[HSE06] CdHgSTe in P3m1: calculated smallest direct gap = 0.394 eV
[PET-OMAD-S+D3(BJ) (machine-learned potential)] beta-antimony dioxide, +3% uniaxial deformation along [100] (remark: without LO-TO splitting): top optical phonon = 749 cm⁻¹
[PET-OMat-S (machine-learned potential)] HfAl in P-6m2, +2% uniaxial deformation along [1-100]: energy relative to the unstrained cell = 2.022 meV/atom, uniaxial stress, positive in tension = 1.831 GPa
[optB88-vdW] BaSr2Sn3O9 in P4/mmm: volume = 14 Å³ per atom
[r2SCAN] BaBeS4 in P21/c: calculated smallest direct gap = 1.143 eV
[PBE] cubic zinc monoselenide: calculated band gap = 1.1 eV [expt.: band gap = 2.6 eV (0 K)]
[LDA] GeSi5N8 in Pm, (100) biaxial strain, ε = -1.2%: calculated smallest direct gap = 4.268 eV
[PBE] MoCoSi in F-43m (remark: doubtful): spin polarisation near the Fermi level = 46.61 %
[PBE] Bi2Sb4Se3Te6, isolated sheet, strained +1% along both in-plane axes: calculated band gap = 0.6 eV
[rigid-ion Morse (force field)] MgZn3O4 in R3m, +2% uniaxial deformation along [1-100]: energy relative to the unstrained cell = 1.474 meV/atom, uniaxial stress, positive in tension = 2.089 GPa
[PBE] WTi2VO8 in C2/m: shortest distance from O to its first shell of neighbours = 1.940 Å, longest distance from O to its first shell of neighbours = 2.041 Å
[r2SCAN+rVV10] Pb2Cd2SeTe3 in Pmmm (remark: doubtful: it includes the strain energy of another functional's geometry): energy of formation = -0.5 eV per atom
[PET-MAD-S 1.6+D3(BJ) (machine-learned potential)] InGaAsSb in Pmm2: volume = 28 Å³ per atom
[r2SCAN] WSiC2 in P6_3mc: volume = 12 Å³ per atom
[PBE] Al3As2Sb in P3m1: energy of formation = -0.3 eV per atom
[PBE] Sr2HfZrO6 in P4/mbm, (001) in-plane biaxial strain of +2.4%, no out-of-plane cell relaxation (remark: doubtful): hole mass (harmonic mean over directions) = 2.268 m_e
[PET-MAD-S 1.6 (machine-learned potential)] lanthanum gallium oxide (LaGaO3) in Imma, (010) biaxial strain, ε = +1.5%: energy relative to the unstrained cell = 5.190 meV/atom, mean in-plane stress, positive in tension = 4.605 GPa
[HSE06] lanthanum iron oxide (LaFeO3) in P3m1: calculated band gap = 2.5 eV
[WC] CoNiSi4 in P4/nmm (remark: doubtful: it includes the strain energy of another functional's geometry): energy of formation = -0.5 eV per atom
[PET-OMat-S (machine-learned potential)] zinc metasilicate (ZnSiO3) in Ibam, +1.5% strain along the [100] axis, no transverse cell relaxation: energy relative to the unstrained cell = 1.346 meV/atom, uniaxial stress, positive in tension = 1.982 GPa
[PBE+D3(BJ)] HfPtS4 in P2/m, (100) biaxial strain, ε = +2%: lowest optical phonon at the zone centre (negative if imaginary) = -72.95 cm⁻¹
[PBEsol] YAgZnP2 in P3m1 (remark: without LO-TO splitting): top optical phonon = 303 cm⁻¹
[PBEsol] Cd2Zn3S4Se in R3m (remark: doubtful): mean electronic relative permittivity = 6.467, long-wavelength refractive index (mean over directions) = 2.543
[PBEsol] zinc blende gallium monophosphide in F-43m: mean electronic relative permittivity = 10.97, long-wavelength refractive index (mean over directions) = 3.313, birefringence (extraordinary less ordinary index) = 0.000 [expt.: electronic permittivity = 9.1 (optical dielectric constant), refractive index = 3.209 (at 775 nm)]
[PBEsol] antifluorite dimagnesium germanide: lattice constant a = 6.359 Å, density = 3.131 g/cm³, mean distance to the nearest neighbour = 2.754 Å [expt.: a = 6.39 Å, density = 3.08 g/cm³ (antifluorite)]
[SevenNet-0 (machine-learned potential)] Ag2NiSn in Pm, +3.6% biaxial strain in the (001) plane: energy relative to the unstrained cell = 8.462 meV/atom, mean in-plane stress, positive in tension = 2.032 GPa
[SevenNet-0 (machine-learned potential)] hcp Fe in P63/mmc, +2.25% biaxial strain in the (10-10) plane: energy relative to the unstrained cell = 4.150 meV/atom, mean in-plane stress, positive in tension = 1.875 GPa
[r2SCAN+rVV10] CPb3 in Pm, -3.6% uniaxial deformation along [100]: volume = 28 Å³ per atom
[PBE] Ba2TiSnO6 in Pmm2, (001) in-plane biaxial strain of +1.5%, no out-of-plane cell relaxation: mean distance to the nearest neighbour = 2.163 Å, shortest distance from Ti to its first shell of neighbours = 1.807 Å, longest distance from Ti to its first shell of neighbours = 2.088 Å
[PBE+D3(BJ)] NbWS2Se2 in P3m1, (0001) biaxial strain, ε = -2.4%: strain normal to the (0001) plane = 0.719 %
[LDA] Ca2TiMnO6 in P4/mmm, at 8 GPa (remark: not the ground state): calculated band gap = 0.0 eV
[AM05] Mg3SSe2 in I-4m2: mean electron mass = 0.21 electron masses